Relaxed structures from a DFT study of Fe on Hf's site in HfO2 (P21/c)

They can include metastable forms and reference structures, such as a clean host or a free molecule. Learned potentials proposed many of the starting structures, and made any amorphous part.

A periodic cell (FeHf23O48, charge +3, atomic moments summing to 1 μB), relaxed in r2SCAN with forces of up to 0.48 eV/Å left:
72
Lattice="5.9776 -5.1817 -5.2301 5.9776 5.1817 -5.2301 3.3847 0 10.4407" pbc="T T T"
O 8.566 0.843 -7.088
Hf 10.265 -0.269 -6.8
Hf 7.313 -2.777 -6.358
Hf 7.408 2.251 -6.402
O 9.012 -1.771 -5.999
O 10.809 1.276 -5.387
O 11.329 -1.266 -5.174
O 6.196 -1.28 -5.108
O 6.136 5.089 -4.944
O 8.02 1.746 -4.44
O 7.871 -3.5 -4.252
Hf 9.74 2.785 -4.162
Hf 9.802 -2.386 -4.121
Hf 11.939 0.226 -3.784
Hf 6.867 0.206 -3.7
O 8.579 -0.902 -3.445
O 5.463 -3.884 -2.772
O 10.383 1.313 -2.784
O 5.284 1.336 -2.713
O 5.912 3.872 -2.591
O 10.923 -1.363 -2.544
O 5.752 -1.324 -2.49
O 12.671 0.852 -1.893
O 7.615 0.842 -1.835
O 2.482 0.882 -1.778
O 7.64 -4.345 -1.729
Hf 14.341 -0.227 -1.728
Hf 9.341 -0.226 -1.56
Hf 4.202 -0.198 -1.499
Hf 6.418 -2.742 -1.079
Hf 6.477 2.36 -1.11
O 3.005 -1.698 -0.775
O 8.166 -1.738 -0.833
O 8.201 3.419 -0.849
O 9.995 1.235 -0.153
O 4.853 1.255 -0.096
O 5.346 -1.269 0.116
O 10.494 -1.287 0.075
O 7.178 -3.474 0.763
O 7.189 1.692 0.777
O 12.313 1.675 0.775
Hf 8.893 -2.386 1.058
Hf 8.909 2.74 1.063
Hf 6.009 0.207 1.517
Hf 11.136 0.165 1.468
O 7.697 4.284 1.709
O 7.715 -0.9 1.811
O 12.832 -0.949 1.839
O 2.492 -0.769 1.816
Fe 1.091 0.324 1.876
O 9.535 -3.866 2.462
O 4.42 1.313 2.508
O 9.595 1.263 2.451
O 4.854 -1.353 2.708
O 10.048 -1.362 2.708
O 10.001 3.796 2.793
O 6.75 0.856 3.414
Hf 8.461 -0.23 3.676
Hf 3.43 -0.244 3.767
Hf 5.57 -2.83 4.122
Hf 5.59 2.367 4.123
O 7.311 -1.769 4.419
O 7.424 3.427 4.445
O 8.997 -3.963 4.988
O 4.043 1.239 5.106
O 9.159 1.326 5.079
O 4.506 -1.283 5.366
O 6.312 1.699 6.048
Hf 7.995 -2.354 6.335
Hf 7.96 2.738 6.33
Hf 5.124 0.188 6.775
O 6.824 -0.896 7.061

A periodic cell (FeHf23O48, charge +3, atomic moments summing to 2.9 μB), relaxed in r2SCAN with forces of up to 0.46 eV/Å left:
72
Lattice="5.9776 -5.1817 -5.2301 5.9776 5.1817 -5.2301 3.3847 0 10.4407" pbc="T T T"
O 8.541 0.905 -7.059
Hf 10.216 -0.235 -6.754
Hf 7.303 -2.779 -6.369
Hf 7.372 2.367 -6.343
O 8.99 -1.734 -5.958
O 10.848 1.286 -5.399
O 11.309 -1.271 -5.116
O 6.213 -1.199 -5.107
O 6.216 4.268 -4.969
O 7.772 -3.685 -4.386
O 8.073 1.724 -4.436
Hf 9.79 2.775 -4.172
Hf 9.789 -2.386 -4.111
Hf 6.885 0.234 -3.7
Hf 12 0.206 -3.736
O 8.555 -0.943 -3.403
O 5.423 -3.94 -2.852
O 10.436 1.307 -2.773
O 5.333 1.377 -2.717
O 10.912 -1.359 -2.527
O 5.761 -1.334 -2.493
O 5.903 3.898 -2.492
O 12.75 0.899 -1.868
O 7.604 -4.36 -1.839
O 2.522 0.923 -1.821
O 7.65 0.874 -1.819
Hf 14.444 -0.221 -1.58
Hf 4.225 -0.18 -1.515
Hf 9.356 -0.224 -1.544
Hf 6.439 -2.772 -1.119
Hf 6.486 2.361 -1.069
O 3.051 -1.675 -0.776
O 8.164 -1.728 -0.82
O 8.177 3.468 -0.785
O 4.865 1.262 -0.096
O 10.013 1.256 -0.144
O 5.384 -1.267 0.116
O 10.484 -1.262 0.098
O 7.224 -3.52 0.723
O 7.212 1.685 0.796
O 12.331 1.695 0.781
Hf 8.902 -2.371 1.061
Hf 8.931 2.79 1.086
Hf 6.008 0.205 1.521
Hf 11.135 0.207 1.499
O 2.515 -0.854 1.844
O 7.707 -0.91 1.83
Fe 1.013 0.112 1.774
O 7.716 4.268 1.811
O 12.828 -0.934 1.865
O 9.562 -3.844 2.456
O 4.412 1.307 2.493
O 9.59 1.309 2.471
O 4.857 -1.344 2.712
O 10.048 -1.329 2.716
O 10.039 3.843 2.76
O 6.764 0.884 3.407
Hf 3.412 -0.224 3.748
Hf 8.497 -0.178 3.69
Hf 5.577 -2.82 4.132
Hf 5.602 2.386 4.142
O 7.303 -1.704 4.428
O 7.338 3.486 4.439
O 8.937 -3.713 4.896
O 4.043 1.261 5.097
O 9.16 1.361 5.083
O 4.517 -1.259 5.353
O 6.375 1.722 6.017
Hf 8.046 -2.342 6.332
Hf 8.101 2.86 6.308
Hf 5.163 0.233 6.744
O 6.844 -0.873 7.047

A periodic cell (FeHf23O48, charge -3, atomic moments summing to 3.1 μB), relaxed in r2SCAN with forces of up to 0.22 eV/Å left:
72
Lattice="5.9776 -5.1817 -5.2301 5.9776 5.1817 -5.2301 3.3847 0 10.4407" pbc="T T T"
O 8.438 0.832 -7.015
Hf 10.248 -0.192 -6.789
Hf 7.336 -2.854 -6.274
Hf 7.297 2.407 -6.322
O 9.049 -1.71 -6.068
O 10.873 1.24 -5.308
O 6.202 3.86 -5.233
O 6.247 -1.234 -5.124
O 11.371 -1.248 -5.113
O 8.065 -3.381 -4.451
O 8.044 1.746 -4.43
Hf 9.728 -2.374 -4.187
Hf 9.765 2.848 -4.146
Fe 6.836 -4.919 -3.69
Hf 6.88 0.229 -3.728
Hf 11.984 0.231 -3.703
O 8.623 -0.817 -3.437
O 5.321 1.318 -2.766
O 10.412 1.362 -2.725
O 5.129 -3.772 -2.618
O 5.846 -1.314 -2.514
O 10.91 -1.308 -2.493
O 5.734 3.781 -2.481
O 2.544 0.862 -1.848
O 7.622 0.883 -1.817
O 12.727 0.884 -1.824
O 7.629 -4.276 -1.731
Hf 4.245 -0.229 -1.562
Hf 9.336 -0.202 -1.537
Hf 14.494 -0.193 -1.535
Hf 6.44 -2.835 -1.119
Hf 6.427 2.394 -1.116
O 3.08 -1.744 -0.846
O 8.171 -1.7 -0.815
O 8.161 3.458 -0.822
O 4.89 1.258 -0.152
O 9.981 1.272 -0.129
O 5.375 -1.238 0.094
O 10.478 -1.235 0.11
O 7.185 -3.426 0.833
O 7.194 1.735 0.8
O 12.283 1.744 0.796
Hf 8.919 -2.374 1.069
Hf 8.91 2.834 1.057
Hf 6.017 0.228 1.507
Hf 11.131 0.232 1.531
O 2.691 -0.88 1.801
O 12.824 -0.85 1.773
O 7.748 -0.847 1.779
O 7.738 4.327 1.791
O 9.595 -3.868 2.434
O 4.466 1.354 2.468
O 9.541 1.36 2.476
O 5.005 -1.321 2.712
O 10.03 -1.347 2.713
O 10.08 3.859 2.658
O 6.775 0.895 3.395
Hf 3.302 -0.195 3.614
Hf 8.488 -0.225 3.69
Hf 5.594 -2.785 4.13
Hf 5.594 2.388 4.123
O 7.284 -1.682 4.402
O 7.263 3.518 4.402
O 9.002 -3.815 4.975
O 9.123 1.244 5.081
O 4.035 1.284 5.079
O 4.494 -1.235 5.302
O 6.357 1.742 5.997
Hf 8.113 -2.439 6.301
Hf 8.097 2.883 6.283
Hf 5.194 0.225 6.699
O 6.906 -0.869 6.991

A periodic cell (FeHf47O96, charge -2, atomic moments summing to 3.9 μB), relaxed in r2SCAN:
144
Lattice="-4.249 10.3634 -5.2171 -4.249 -10.3634 -5.2171 -6.8419 0 10.4537" pbc="T T T"
Fe -7.56 0.201 -8.862
O -8.747 -1.406 -7.677
O -6.855 -4.315 -7.03
O -6.87 0.86 -6.962
Hf -10.219 -0.207 -6.767
Hf -8.041 -2.814 -6.316
Hf -8.04 2.34 -6.329
O -6.321 -1.74 -6.015
O -6.315 3.458 -6.029
O -4.571 -9.035 -5.419
O -4.489 -3.924 -5.339
O -9.606 1.246 -5.3
O -4.482 1.257 -5.338
O -4.49 6.424 -5.342
O -9.113 -1.261 -5.086
O -7.291 -3.468 -4.401
O -7.302 1.731 -4.394
O -7.282 6.908 -4.412
Hf -5.527 -7.614 -4.127
Hf -10.683 -2.376 -4.136
Hf -5.574 -2.375 -4.138
Hf -5.576 2.797 -4.145
Hf -5.536 8.03 -4.135
Hf -8.446 -4.98 -3.692
Hf -3.353 -4.965 -3.7
Hf -8.47 0.218 -3.689
Hf -3.352 0.212 -3.701
Hf -8.453 5.406 -3.703
Hf -3.352 5.397 -3.703
O -6.737 -6.071 -3.41
O -11.852 -0.874 -3.409
O -6.751 -0.87 -3.413
O -6.747 4.308 -3.418
O -10.026 -3.854 -2.727
O -4.92 -3.848 -2.728
O -10.035 1.335 -2.709
O -4.931 1.326 -2.732
O -4.922 6.484 -2.742
O -5.025 -8.989 -2.65
O -4.408 -6.506 -2.499
O -9.55 -1.341 -2.482
O -4.442 -1.338 -2.493
O -9.545 3.845 -2.491
O -4.439 3.831 -2.496
O -7.718 -4.323 -1.797
O -2.606 -4.306 -1.806
O -12.827 0.858 -1.808
O -7.728 0.862 -1.791
O -2.622 0.864 -1.812
O -7.72 6.045 -1.802
Hf -5.993 -5.413 -1.535
Hf -11.122 -0.226 -1.509
Hf -6.004 -0.219 -1.525
Hf -5.997 4.961 -1.532
Hf -8.9 -2.82 -1.08
Hf -3.774 -2.807 -1.079
Hf -8.904 2.374 -1.073
Hf -3.774 2.368 -1.085
Hf -8.885 7.557 -1.078
O -7.177 -6.909 -0.803
O -12.281 -1.738 -0.804
O -7.181 -1.73 -0.806
O -2.096 -1.695 -0.804
O -7.179 3.456 -0.807
O -2.086 3.476 -0.805
O -7.18 8.64 -0.798
O -10.448 -3.947 -0.116
O -5.353 -3.927 -0.119
O -10.459 1.246 -0.108
O -5.36 1.255 -0.12
O -10.462 6.438 -0.108
O -5.351 6.432 -0.122
O -9.98 -6.449 0.129
O -4.874 -6.434 0.116
O -9.971 -1.264 0.124
O -4.879 -1.255 0.118
O -9.976 3.924 0.122
O -4.874 3.924 0.117
O -8.151 -8.64 0.81
O -13.266 -3.473 0.812
O -8.153 -3.464 0.814
O -8.154 1.718 0.813
O -3.054 1.725 0.808
O -13.266 1.754 0.788
O -8.153 6.894 0.812
Hf -6.429 -7.557 1.088
Hf -11.559 -2.358 1.111
Hf -6.436 -2.378 1.088
Hf -11.599 2.784 1.081
Hf -6.438 2.807 1.085
Hf -9.334 -4.973 1.539
Hf -9.338 0.211 1.539
Hf -4.215 0.217 1.526
Hf -9.338 5.392 1.539
O -7.605 -6.048 1.804
O -12.653 -0.901 1.84
O -7.604 -0.867 1.803
O -2.517 -0.87 1.798
O -12.715 4.334 1.81
O -7.613 4.308 1.807
O -10.895 -3.85 2.506
O -5.776 -3.849 2.492
O -10.887 1.338 2.506
O -5.792 1.335 2.491
O -10.899 6.524 2.503
O -10.415 -6.523 2.74
O -10.355 -1.339 2.748
O -5.304 -1.341 2.729
O -5.302 3.84 2.731
O -10.414 3.851 2.747
O -10.402 9.032 2.717
O -8.579 -4.308 3.422
O -3.498 0.848 3.425
O -8.575 0.872 3.423
O -8.588 6.045 3.423
Hf -11.983 -5.412 3.714
Hf -6.863 -5.402 3.702
Hf -12.025 -0.224 3.671
Hf -6.865 -0.221 3.697
Hf -11.984 4.958 3.709
Hf -6.875 4.963 3.7
Hf -9.764 -2.805 4.145
Hf -9.769 2.367 4.142
Hf -4.642 2.366 4.134
Hf -9.76 -8.024 4.18
Hf -9.777 7.577 4.157
O -8.035 -6.896 4.402
O -8.036 -1.722 4.422
O -8.041 3.455 4.423
O -6.21 1.252 5.099
O -10.844 -6.425 5.348
O -10.85 -1.261 5.35
O -5.727 -1.259 5.336
O -10.869 9.082 5.293
O -10.841 3.919 5.35
O -9.017 -3.454 6.036
O -9.011 1.714 6.033
Hf -7.301 -2.366 6.316
Hf -7.295 2.803 6.319
Hf -5.074 0.214 6.744
O -8.477 -0.871 7.035
O -8.477 4.301 7.035
O -6.636 1.32 7.696
Hf -7.714 -0.207 8.951

A periodic cell (FeHf47O96, atomic moments summing to 3.9 μB), relaxed in r2SCAN:
144
Lattice="-4.249 10.3634 -5.2171 -4.249 -10.3634 -5.2171 -6.8419 0 10.4537" pbc="T T T"
Fe -7.447 0.21 -8.678
O -9.007 1.246 -8.026
O -8.659 -1.353 -7.693
O -6.853 -4.311 -7.023
O -6.837 0.837 -6.939
Hf -10.231 -0.244 -6.751
Hf -8.025 -2.816 -6.297
Hf -8.029 2.385 -6.301
O -6.296 -1.735 -6.023
O -6.31 3.45 -6.02
O -4.605 -8.986 -5.484
O -9.594 1.262 -5.37
O -4.49 -3.922 -5.335
O -4.484 1.253 -5.32
O -4.48 6.447 -5.33
O -9.115 -1.258 -5.089
O -7.286 -3.463 -4.398
O -7.293 1.725 -4.403
O -7.277 6.907 -4.405
Hf -5.535 -7.597 -4.172
Hf -10.683 -2.382 -4.123
Hf -5.57 -2.383 -4.122
Hf -5.574 2.811 -4.118
Hf -5.529 8.034 -4.131
Hf -8.452 -4.981 -3.684
Hf -3.356 -4.969 -3.692
Hf -8.461 0.214 -3.69
Hf -3.341 0.216 -3.673
Hf -8.459 5.412 -3.688
Hf -3.357 5.401 -3.687
O -6.743 -6.068 -3.41
O -11.859 -0.884 -3.397
O -6.746 -0.869 -3.412
O -6.751 4.31 -3.406
O -10.034 -3.853 -2.709
O -4.917 -3.859 -2.721
O -10.033 1.327 -2.729
O -4.933 1.337 -2.719
O -4.919 6.519 -2.718
O -4.453 -6.553 -2.491
O -9.547 -1.34 -2.481
O -4.441 -1.342 -2.484
O -9.557 3.841 -2.474
O -4.439 3.849 -2.487
O -7.724 -4.318 -1.793
O -2.611 -4.32 -1.797
O -12.833 0.864 -1.795
O -7.729 0.864 -1.792
O -2.628 0.866 -1.804
O -7.724 6.051 -1.794
Hf -6.007 -5.407 -1.528
Hf -11.122 -0.218 -1.514
Hf -6.004 -0.219 -1.515
Hf -6.006 4.968 -1.516
Hf -8.895 -2.811 -1.076
Hf -3.77 -2.808 -1.065
Hf -8.903 2.371 -1.072
Hf -3.787 2.373 -1.077
Hf -8.902 7.548 -1.073
O -7.184 -6.894 -0.787
O -12.291 -1.719 -0.776
O -7.183 -1.726 -0.796
O -2.064 -1.709 -0.797
O -7.189 3.461 -0.793
O -2.097 3.493 -0.797
O -7.178 8.644 -0.795
O -10.489 -3.911 -0.091
O -5.351 -3.928 -0.108
O -10.477 1.25 -0.101
O -5.357 1.255 -0.107
O -10.469 6.427 -0.101
O -5.347 6.433 -0.107
O -9.983 -6.43 0.125
O -4.861 -6.441 0.122
O -9.982 -1.261 0.132
O -4.873 -1.258 0.128
O -10.004 3.909 0.145
O -4.881 3.921 0.126
O -8.145 -8.654 0.801
O -8.159 -3.475 0.816
O -13.277 -3.436 0.845
O -8.16 1.714 0.818
O -3.034 1.713 0.806
O -8.156 6.896 0.816
O -13.353 1.654 0.872
Hf -6.435 -7.558 1.089
Hf -11.55 -2.399 1.079
Hf -6.438 -2.383 1.095
Hf -11.592 2.781 1.113
Hf -6.442 2.807 1.096
Hf -9.329 -4.979 1.545
Hf -9.336 0.216 1.532
Hf -4.21 0.215 1.529
Hf -9.341 5.397 1.544
O -7.622 -6.075 1.835
O -7.626 -0.882 1.817
O -2.499 -0.88 1.822
O -12.8 -0.804 1.831
O -12.741 4.293 1.837
O -7.624 4.309 1.82
O -10.893 -3.856 2.504
O -5.792 -3.854 2.508
O -10.915 1.318 2.516
O -5.779 1.325 2.498
O -10.911 6.515 2.512
O -10.425 -6.536 2.742
O -10.475 -1.347 2.723
O -5.306 -1.338 2.738
O -10.428 3.836 2.745
O -5.309 3.841 2.734
O -10.409 9.027 2.737
O -8.594 -4.33 3.439
O -8.602 0.859 3.426
O -3.437 0.89 3.4
O -8.6 6.058 3.437
Hf -11.985 -5.406 3.714
Hf -6.881 -5.427 3.726
Hf -6.874 -0.223 3.703
Hf -11.981 4.969 3.719
Hf -6.881 4.969 3.699
Hf -11.943 -0.223 3.765
Hf -4.64 2.368 4.133
Hf -9.799 -8.033 4.153
Hf -9.765 -2.825 4.152
Hf -9.761 2.376 4.153
Hf -9.778 7.588 4.162
O -8.057 -1.726 4.424
O -8.046 3.456 4.42
O -8.072 -6.929 4.466
O -6.21 1.255 5.092
O -5.743 -1.263 5.342
O -10.845 -6.422 5.352
O -10.833 -1.259 5.359
O -10.85 3.927 5.357
O -10.851 9.16 5.357
O -9.021 -3.473 6.037
O -9.017 1.722 6.039
Hf -7.309 -2.371 6.325
Hf -7.298 2.806 6.313
Hf -5.075 0.211 6.744
O -8.477 -0.874 7.043
O -8.476 4.315 7.031
O -6.631 1.317 7.679
Hf -7.718 -0.195 8.954

A periodic cell (FeHf47O96, charge -1, atomic moments summing to 4.8 μB), relaxed in r2SCAN:
144
Lattice="-4.249 10.3634 -5.2171 -4.249 -10.3634 -5.2171 -6.8419 0 10.4537" pbc="T T T"
Fe -7.486 0.216 -8.879
O -8.713 -1.38 -7.689
O -6.855 -4.314 -7.025
O -6.847 0.865 -7.013
Hf -10.217 -0.213 -6.765
Hf -8.035 -2.809 -6.308
Hf -8.032 2.351 -6.33
O -6.312 -1.732 -6.017
O -6.308 3.457 -6.028
O -4.549 -9.04 -5.406
O -4.488 -3.924 -5.336
O -9.597 1.255 -5.325
O -4.482 1.255 -5.337
O -4.481 6.44 -5.335
O -9.109 -1.257 -5.087
O -7.287 -3.462 -4.402
O -7.289 1.715 -4.414
O -7.279 6.905 -4.406
Hf -5.537 -7.601 -4.132
Hf -10.679 -2.374 -4.131
Hf -5.571 -2.377 -4.128
Hf -5.575 2.8 -4.138
Hf -5.534 8.026 -4.121
Hf -8.449 -4.973 -3.687
Hf -3.353 -4.966 -3.697
Hf -8.465 0.217 -3.688
Hf -3.345 0.213 -3.691
Hf -8.456 5.404 -3.695
Hf -3.349 5.396 -3.697
O -6.737 -6.061 -3.409
O -11.854 -0.872 -3.406
O -6.745 -0.87 -3.409
O -6.747 4.306 -3.413
O -4.921 -9.037 -2.715
O -10.028 -3.851 -2.718
O -4.915 -3.849 -2.723
O -10.032 1.335 -2.716
O -4.924 1.328 -2.728
O -4.916 6.492 -2.73
O -4.422 -6.515 -2.494
O -9.547 -1.338 -2.48
O -4.434 -1.337 -2.486
O -9.547 3.844 -2.481
O -4.435 3.84 -2.494
O -7.718 -4.318 -1.793
O -2.604 -4.313 -1.802
O -12.83 0.864 -1.799
O -7.723 0.867 -1.793
O -2.618 0.866 -1.805
O -7.72 6.044 -1.797
Hf -5.996 -5.405 -1.526
Hf -11.118 -0.221 -1.512
Hf -6.003 -0.218 -1.519
Hf -5.998 4.962 -1.524
Hf -8.897 -2.813 -1.076
Hf -3.767 -2.806 -1.071
Hf -8.9 2.373 -1.073
Hf -3.776 2.373 -1.082
Hf -8.887 7.554 -1.075
O -7.177 -6.902 -0.797
O -12.282 -1.729 -0.794
O -7.179 -1.726 -0.8
O -2.062 -1.711 -0.801
O -7.181 3.458 -0.799
O -2.077 3.472 -0.806
O -7.174 8.64 -0.8
O -10.462 -3.932 -0.107
O -5.346 -3.925 -0.112
O -10.465 1.25 -0.105
O -5.356 1.256 -0.115
O -10.464 6.434 -0.105
O -5.348 6.433 -0.115
O -9.979 -6.438 0.127
O -4.866 -6.436 0.118
O -9.977 -1.258 0.13
O -4.871 -1.256 0.122
O -9.987 3.92 0.133
O -4.87 3.925 0.122
O -8.149 -8.64 0.811
O -13.266 -3.462 0.824
O -8.153 -3.464 0.817
O -13.295 1.702 0.824
O -8.155 1.72 0.817
O -3.048 1.724 0.808
O -8.152 6.9 0.816
Hf -6.428 -7.554 1.089
Hf -11.558 -2.367 1.102
Hf -6.434 -2.378 1.091
Hf -11.578 2.79 1.099
Hf -6.436 2.807 1.09
Hf -9.332 -4.968 1.54
Hf -9.33 0.213 1.536
Hf -4.212 0.219 1.53
Hf -9.336 5.399 1.54
O -7.611 -6.053 1.816
O -12.715 -0.87 1.823
O -7.609 -0.871 1.81
O -2.512 -0.873 1.803
O -12.724 4.316 1.82
O -7.614 4.313 1.811
O -10.896 -3.848 2.508
O -5.782 -3.849 2.499
O -10.892 1.332 2.506
O -5.788 1.334 2.496
O -10.9 6.522 2.507
O -10.417 -6.521 2.739
O -10.406 -1.337 2.74
O -5.302 -1.34 2.734
O -10.416 3.844 2.743
O -5.3 3.845 2.731
O -10.405 9.032 2.735
O -8.586 -4.317 3.431
O -8.584 0.866 3.427
O -3.473 0.868 3.417
O -8.591 6.053 3.43
Hf -11.984 -5.406 3.716
Hf -6.869 -5.407 3.71
Hf -11.998 -0.221 3.703
Hf -6.865 -0.22 3.7
Hf -11.979 4.965 3.714
Hf -6.871 4.967 3.702
Hf -9.763 -2.808 4.148
Hf -9.762 2.371 4.146
Hf -4.641 2.369 4.136
Hf -9.777 -8.015 4.158
Hf -9.769 7.578 4.16
O -8.048 -6.91 4.432
O -8.042 -1.723 4.423
O -8.042 3.457 4.42
O -6.211 1.253 5.101
O -5.73 -1.258 5.342
O -10.839 -6.426 5.35
O -10.844 -1.262 5.356
O -10.844 3.923 5.351
O -10.841 9.14 5.356
O -9.018 -3.459 6.039
O -9.015 1.72 6.037
Hf -7.301 -2.369 6.319
Hf -7.295 2.805 6.313
Hf -5.072 0.216 6.747
O -8.471 -0.869 7.036
O -8.472 4.307 7.034
O -6.636 1.327 7.7
Hf -7.715 -0.202 8.952

A periodic cell (FeHf47O96, charge +1, atomic moments summing to 2.9 μB), relaxed in r2SCAN with forces of up to 0.12 eV/Å left:
144
Lattice="-4.249 10.3634 -5.2171 -4.249 -10.3634 -5.2171 -6.8419 0 10.4537" pbc="T T T"
Fe -7.46 0.131 -8.672
O -9.032 1.247 -8.034
O -8.586 -1.284 -7.697
O -6.849 -4.282 -7.027
O -6.867 0.815 -7.028
Hf -10.248 -0.217 -6.739
Hf -8.011 -2.806 -6.271
Hf -8.051 2.399 -6.313
O -6.3 -1.708 -5.994
O -6.318 3.444 -6.027
O -4.663 -8.907 -5.54
O -9.601 1.275 -5.367
O -4.493 -3.915 -5.325
O -4.495 1.259 -5.326
O -4.473 6.495 -5.322
O -9.118 -1.248 -5.095
O -7.275 1.694 -4.45
O -7.28 -3.462 -4.397
O -7.265 6.924 -4.392
Hf -5.554 -7.585 -4.167
Hf -10.685 -2.376 -4.118
Hf -5.566 -2.379 -4.103
Hf -5.583 2.821 -4.119
Hf -5.533 8.057 -4.116
Hf -8.458 -4.974 -3.678
Hf -3.364 -4.967 -3.681
Hf -8.46 0.214 -3.687
Hf -3.351 0.228 -3.674
Hf -8.467 5.422 -3.678
Hf -3.362 5.416 -3.678
O -6.755 -6.063 -3.393
O -11.869 -0.886 -3.383
O -6.748 -0.873 -3.394
O -6.763 4.313 -3.403
O -10.038 -3.848 -2.703
O -4.911 -3.85 -2.705
O -10.033 1.331 -2.727
O -4.941 1.35 -2.721
O -4.92 6.568 -2.701
O -4.464 -6.541 -2.485
O -9.548 -1.333 -2.48
O -4.432 -1.331 -2.472
O -9.565 3.848 -2.462
O -4.449 3.875 -2.483
O -7.724 -4.302 -1.789
O -2.603 -4.309 -1.788
O -12.845 0.878 -1.787
O -7.723 0.88 -1.801
O -2.643 0.886 -1.813
O -7.726 6.063 -1.793
Hf -6.017 -5.396 -1.518
Hf -11.128 -0.209 -1.513
Hf -6.005 -0.212 -1.507
Hf -6.015 4.978 -1.506
Hf -8.893 -2.799 -1.071
Hf -3.758 -2.794 -1.052
Hf -8.903 2.371 -1.072
Hf -3.8 2.393 -1.071
Hf -8.909 7.552 -1.065
O -7.197 -6.877 -0.768
O -12.293 -1.704 -0.759
O -7.182 -1.715 -0.781
O -2.012 -1.7 -0.78
O -7.202 3.475 -0.786
O -2.132 3.536 -0.779
O -7.183 8.654 -0.788
O -10.488 -3.907 -0.089
O -5.337 -3.917 -0.1
O -10.489 1.255 -0.093
O -5.365 1.264 -0.104
O -10.472 6.42 -0.094
O -5.345 6.442 -0.099
O -9.991 -6.424 0.129
O -4.862 -6.438 0.126
O -9.982 -1.255 0.138
O -4.863 -1.251 0.138
O -4.893 3.929 0.133
O -10.026 3.902 0.162
O -8.148 -8.658 0.804
O -8.156 -3.475 0.824
O -13.269 -3.437 0.838
O -8.167 1.717 0.818
O -3.044 1.715 0.803
O -8.156 6.899 0.819
O -13.445 1.499 0.912
Hf -6.442 -7.553 1.097
Hf -11.534 -2.411 1.081
Hf -6.438 -2.377 1.106
Hf -11.567 2.787 1.135
Hf -6.448 2.811 1.1
Hf -9.327 -4.974 1.549
Hf -9.331 0.216 1.533
Hf -4.219 0.225 1.536
Hf -9.342 5.407 1.541
O -7.629 -0.88 1.828
O -2.497 -0.875 1.844
O -7.632 4.312 1.828
O -7.64 -6.091 1.864
O -12.812 -0.858 1.868
O -12.767 4.255 1.86
O -10.889 -3.858 2.513
O -5.805 -3.856 2.518
O -10.934 1.31 2.515
O -5.783 1.331 2.501
O -10.909 6.508 2.516
O -10.442 -6.534 2.744
O -10.476 -1.346 2.734
O -10.434 3.833 2.741
O -5.314 3.849 2.741
O -5.311 -1.333 2.751
O -10.43 9.031 2.789
O -8.612 0.864 3.429
O -3.439 0.905 3.405
O -8.598 6.079 3.434
O -8.602 -4.341 3.454
Hf -11.997 -5.395 3.724
Hf -6.897 -5.435 3.742
Hf -6.88 -0.219 3.713
Hf -11.983 4.978 3.726
Hf -6.875 4.974 3.701
Hf -11.925 -0.234 3.774
Hf -9.841 -8.022 4.124
Hf -4.649 2.377 4.14
Hf -9.76 -2.828 4.164
Hf -9.763 2.382 4.157
Hf -9.751 7.578 4.16
O -8.058 -1.726 4.437
O -8.057 3.472 4.423
O -8.107 -6.954 4.522
O -6.216 1.261 5.092
O -10.85 -6.412 5.36
O -10.83 -1.258 5.368
O -5.751 -1.264 5.365
O -10.867 3.951 5.356
O -10.815 9.337 5.484
O -9.018 -3.479 6.049
O -9.031 1.734 6.037
Hf -7.316 -2.367 6.343
Hf -7.311 2.817 6.307
Hf -5.075 0.213 6.747
O -8.482 -0.86 7.049
O -8.489 4.323 7.04
O -6.634 1.321 7.662
Hf -7.737 -0.146 8.95
